DFT results

When rock-salt YN [Fm-3m] is calculated with B3PW91, the theoretical lowest direct bandgap is 1.825 eV. As measured, it has a smallest direct gap of 1.45 eV (powder, optical absorption edge).